Calculated properties

| compound | symmetry | system | functional | remark | result | expt. |
|---|---|---|---|---|---|---|
| SiGe | Pmma | 2 + 2 superlattice | DFT-PBE | - | density 3.814 g/cm³; mean distance to the nearest neighbour 2.404 Å; lattice constant a 3.957 Å; lattice constant b 3.963 Å; lattice constant c 5.592 Å; mean distance from Si to its 4 nearest neighbours 2.404 Å | - |
| Na2BiSbS3Te | No. 8 | (1+1) SL | DFT-PBE | - | density 4.778 g/cm³; mean distance to the nearest neighbour 2.825 Å; lattice constant a 14.22 Å; lattice constant b 4.137 Å; lattice constant c 7.190 Å; β of the conventional cell 99.46 ° | - |
| IrPt | No. 166 | (1+1) SL | DFT-PBEsol | - | density 22.12 g/cm³; mean distance to the nearest neighbour 2.732 Å; lattice constant a 2.747 Å; lattice constant c 13.35 Å; mean distance from Pt to its 12 nearest neighbours 2.740 Å; mean distance from Ir to its 12 nearest neighbours 2.740 Å | - |
| HfNbVTiSi8 | Cm | 1 + 1 superlattice | DFT-PBEsol | - | density 5.740 g/cm³; mean distance to the nearest neighbour 2.484 Å; lattice constant a 13.59 Å; lattice constant b 3.539 Å; lattice constant c 7.158 Å; β of the conventional cell 90.05 ° | - |
| In2Ga4AsPSb4 | No. 156 | (1+1) SL | DFT-PBEsol | - | density 5.449 g/cm³; mean distance to the nearest neighbour 2.556 Å; lattice constant a 4.295 Å; lattice constant c 21.01 Å; mean distance from As to its 4 nearest neighbours 2.589 Å; mean distance from P to its 4 nearest neighbours 2.539 Å | - |
| Pd4SiGe3 | Pm | - | DFT (r2SCAN) | - | density 8.815 g/cm³; mean distance to the nearest neighbour 2.476 Å; lattice constant a 5.709 Å; lattice constant b 3.551 Å; lattice constant c 6.240 Å; β of the conventional cell 90.06 ° | - |
| In4Ga2Sb3As3 | No. 31 | (2+2) SL | DFT (r2SCAN) | - | density 5.526 g/cm³; mean distance to the nearest neighbour 2.617 Å; lattice constant a 4.374 Å; lattice constant b 8.823 Å; lattice constant c 18.51 Å; mean distance from Sb to its 4 nearest neighbours 2.766 Å | - |
| AlGaSb2 | P3m1 | - | DFT-PBE | - | density 4.690 g/cm³; mean distance to the nearest neighbour 2.691 Å; lattice constant a 4.389 Å; lattice constant c 7.222 Å; mean distance from Al to its 4 nearest neighbours 2.695 Å | - |
| Ir4NiCu3 | No. 3 | - | DFT-PBE | - | density 15.88 g/cm³; mean distance to the nearest neighbour 2.583 Å; lattice constant a 4.592 Å; lattice constant b 5.313 Å; lattice constant c 4.641 Å; β of the conventional cell 109.9 ° | - |
| ZrSnS3Te | No. 1 | (3+3) SL | DFT (r2SCAN) | - | density 3.620 g/cm³; mean distance to the nearest neighbour 2.468 Å; lattice constant a 6.024 Å; lattice constant b 6.266 Å; lattice constant c 16.23 Å; mean distance from Sn to its 4 nearest neighbours 2.501 Å | - |
| YAlGe | Cmcm | - | DFT-PBE | - | density 5.091 g/cm³; mean distance to the nearest neighbour 2.804 Å; lattice constant a 4.067 Å; lattice constant b 10.46 Å; lattice constant c 5.781 Å; mean distance from Ge to its 9 nearest neighbours 2.884 Å | a = 4.05, b = 10.44, c = 5.765 Å (diffraction, on the paper's own axes) |
| Cd2MgZnSeTe3 | No. 25 | (2+2) SL | DFT-PBE | - | density 4.995 g/cm³; mean distance to the nearest neighbour 2.684 Å; lattice constant a 4.506 Å; lattice constant b 18.03 Å; lattice constant c 6.354 Å; mean distance from Zn to its 4 nearest neighbours 2.655 Å | - |
| ZrSnSe2S2 | No. 10 | (2+2) SL | PBE+D3(BJ) | - | density 5.027 g/cm³; mean distance to the nearest neighbour 2.627 Å; lattice constant a 6.558 Å; lattice constant b 3.684 Å; lattice constant c 11.82 Å; β of the conventional cell 91.62 ° | - |
| cubic perovskite CsHgF3 | Pm-3m | - | DFT-PBE | - | density 6.355 g/cm³; mean distance to the nearest neighbour 2.530 Å; lattice constant a 4.673 Å; mean distance from Hg to its 6 nearest neighbours 2.336 Å | a = 4.57 Å |
| Rb4KNaAu2O2 | No. 123 | (1+1) SL | DFT-PBEsol | - | density 4.657 g/cm³; mean distance to the nearest neighbour 2.769 Å; lattice constant a 5.552 Å; lattice constant c 9.601 Å; mean distance from K to its 2 nearest neighbours 2.579 Å; mean distance from Na to its 2 nearest neighbours 2.222 Å | - |
| Zr2CN | No. 164 | (3+3) SL | DFT-PBEsol | - | density 7.035 g/cm³; mean distance to the nearest neighbour 2.281 Å; lattice constant a 3.218 Å; lattice constant c 16.46 Å; mean distance from N to its 6 nearest neighbours 2.317 Å; mean distance from C to its 6 nearest neighbours 2.303 Å | - |
| MgGeAsP | No. 81 | (2+2) SL | DFT (r2SCAN) | - | density 3.621 g/cm³; mean distance to the nearest neighbour 2.422 Å; lattice constant a 5.856 Å; lattice constant c 10.85 Å; mean distance from As to its 4 nearest neighbours 2.512 Å; mean distance from P to its 4 nearest neighbours 2.447 Å | - |
| NbWS2Te2 | No. 160 | (1+1) SL | PBE+D3(BJ) | - | density 7.902 g/cm³; mean distance to the nearest neighbour 2.546 Å; lattice constant a 3.397 Å; lattice constant c 37.59 Å; mean distance from W to its 6 nearest neighbours 2.582 Å; mean distance from Nb to its 6 nearest neighbours 2.616 Å | - |
| ZrHfTiPdSi4 | No. 6 | (2+2) SL | DFT-PBEsol | - | density 7.017 g/cm³; mean distance to the nearest neighbour 2.513 Å; lattice constant a 5.103 Å; lattice constant b 3.723 Å; lattice constant c 13.37 Å; β of the conventional cell 91.87 ° | - |
| PdPtGeSi | No. 6 | (1+1) SL | DFT-PBEsol | - | density 10.86 g/cm³; mean distance to the nearest neighbour 2.458 Å; lattice constant a 5.682 Å; lattice constant b 3.576 Å; lattice constant c 6.052 Å; β of the conventional cell 90.13 ° | - |
| BaAgBi | No. 194 | - | DFT-PBEsol | - | density 7.864 g/cm³; mean distance to the nearest neighbour 3.110 Å; lattice constant a 4.921 Å; lattice constant c 9.147 Å; mean distance from Bi to its 3 nearest neighbours 2.841 Å | a = 4.953, c = 9.146 Å (diffraction) |
| In2AlGaPAs3 | No. 160 | (2+2) SL | DFT-PBE | - | density 4.687 g/cm³; mean distance to the nearest neighbour 2.516 Å; lattice constant a 4.171 Å; lattice constant c 82.13 Å; mean distance from Ga to its 4 nearest neighbours 2.511 Å; mean distance from Al to its 4 nearest neighbours 2.502 Å | - |
| MnCoRu2O6 | No. 146 | (1+1) SL | DFT-PBE | not the ground state; doubtful | density 6.709 g/cm³; mean distance to the nearest neighbour 1.957 Å; lattice constant a 5.030 Å; lattice constant c 13.96 Å; mean distance from Mn to its 6 nearest neighbours 1.980 Å; mean distance from Co to its 6 nearest neighbours 2.076 Å | - |
| rock-salt AgCl | No. 225 | - | DFT-PBEsol | - | density 5.889 g/cm³; mean distance to the nearest neighbour 2.724 Å; lattice constant a 5.448 Å; mean distance from Ag to its 6 nearest neighbours 2.724 Å | density = 5.56 g/cm³ (single crystal, 293 K), a = 5.55 Å (298 K) |
| VGeO4 | Cmmm | 1 + 1 superlattice | DFT-PBEsol | - | density 5.405 g/cm³; mean distance to the nearest neighbour 1.898 Å; lattice constant a 6.334 Å; lattice constant b 6.374 Å; lattice constant c 2.855 Å; mean distance from V to its 6 nearest neighbours 1.918 Å | - |
| Cs2SnBr3Cl3 | No. 166 | (2+2) SL | DFT (r2SCAN) | - | density 3.904 g/cm³; mean distance to the nearest neighbour 2.795 Å; lattice constant a 7.617 Å; lattice constant c 37.11 Å; mean distance from Cl to its nearest neighbour 2.464 Å; mean distance from Br to its nearest neighbour 2.618 Å | - |
| InScGaAlO6 | R3 | 2 + 2 superlattice | DFT (LDA) | - | density 5.655 g/cm³; mean distance to the nearest neighbour 1.946 Å; lattice constant a 5.110 Å; lattice constant c 27.46 Å; mean distance from Ga to its 6 nearest neighbours 2.017 Å; mean distance from Sc to its 6 nearest neighbours 2.088 Å | - |
| TaWGeSi3 | Cm | - | DFT (r2SCAN) | - | density 10.06 g/cm³; mean distance to the nearest neighbour 2.637 Å; lattice constant a 8.673 Å; lattice constant b 3.269 Å; lattice constant c 6.552 Å; β of the conventional cell 112.0 ° | - |
| CoPtCu | Imm2 | - | DFT-PBEsol | - | density 14.14 g/cm³; mean distance to the nearest neighbour 2.561 Å; lattice constant a 2.657 Å; lattice constant b 3.614 Å; lattice constant c 7.769 Å; mean distance from Cu to its 12 nearest neighbours 2.602 Å | - |
| Ni4GaGeAl2 | No. 123 | (1+1) SL | DFT-PBE | - | density 7.275 g/cm³; mean distance to the nearest neighbour 2.511 Å; lattice constant a 4.080 Å; lattice constant c 5.911 Å; mean distance from Ga to its 8 nearest neighbours 2.535 Å; mean distance from Ge to its 8 nearest neighbours 2.503 Å | - |
| AlIn2GaN4 | No. 6 | (2+2) SL | DFT-PBE | - | density 5.887 g/cm³; mean distance to the nearest neighbour 1.993 Å; lattice constant a 5.869 Å; lattice constant b 3.361 Å; lattice constant c 10.94 Å; β of the conventional cell 90.55 ° | - |
| Mg3Zn3S2Se4 | P-4m2 | 1 + 1 superlattice | DFT (r2SCAN) | - | density 3.861 g/cm³; mean distance to the nearest neighbour 2.439 Å; lattice constant a 4.032 Å; lattice constant c 17.17 Å; mean distance from Zn to its 4 nearest neighbours 2.433 Å; mean distance from Mg to its 4 nearest neighbours 2.513 Å | - |